DFT results

Experiment gives Ti5Si3 (P63/mcm) a volume of 15.57 Å³/atom (diffraction). When D88 pentatitanium trisilicide is calculated with DFT (r2SCAN), the cell volume per atom is 15.3 Å3/atom. In experiments on NaInSe2 (R-3m), the volume is 23.79 Å³/atom (diffraction). We ran r²SCAN+rVV10 on cubic NaInSe$_2$ in Fd$\bar{3}$m and found that its cell volume per atom is 23.4 Å3/atom. When tetragonal CaCu$_2$O$_2$ in I4$_1$/amd is calculated with r²SCAN+rVV10, the cell volume per atom is 12.8 Å3/atom. We ran DFT (r2SCAN) on rhombohedral TbBiSe$_3$ in R3m and found that its cell volume per atom is 29.7 Å3/atom. When Sr2BeO3 in Cmce is calculated with DFT (r2SCAN), the cell volume per atom is 13.2 Å3/atom. When monoclinic thorium tritelluride in P2$_1$/m is calculated with HSE06+D3, the cell volume per atom is 33.0 Å3/atom. When trigonal Pb$_2$Bi$_2$Te$_4$Se in P$\bar{3}$m1 is calculated with HSE06+D3, the cell volume per atom is 31.4 Å3/atom. We ran r²SCAN+rVV10 on tetragonal SrZnAsF in P4/nmm and found that its cell volume per atom is 18.8 Å3/atom. When monoclinic Cu$_2$HgSnTeS$_3$ in Cm is calculated with hybrid DFT (HSE06), the cell volume per atom is 23.6 Å3/atom. We ran r²SCAN+U on hexagonal Zn$_2$V$_3$O$_8$ in P6$_3$mc and found that its cell volume per atom is 10.5 Å3/atom. We ran DFT (PBEsol) on LuHgIn in P63mc and found that its cell volume per atom is 23.2 Å3/atom. We ran r²SCAN+rVV10 on monoclinic ZnIn$_2$TeS$_3$ in P2/m and found that its cell volume per atom is 25.4 Å3/atom. As measured, Mn2CrSbO6 (P21/c) has a volume of 10.63 Å³/atom (300 K, diffraction). When rhombohedral Mn$_2$CrSbO$_6$ in R3 is calculated with DFT (r2SCAN), the cell volume per atom is 11.3 Å3/atom. When orthorhombic KV$_3$O$_7$ in Pmmn is calculated with DFT (r2SCAN), the cell volume per atom is 14.5 Å3/atom. When GeSe2 in P-3m1 is calculated with HSE06+D3, the cell volume per atom is 21.5 Å3/atom. When Sc3IrAg2 in Cmmm is calculated with DFT (r2SCAN), the cell volume per atom is 18.7 Å3/atom.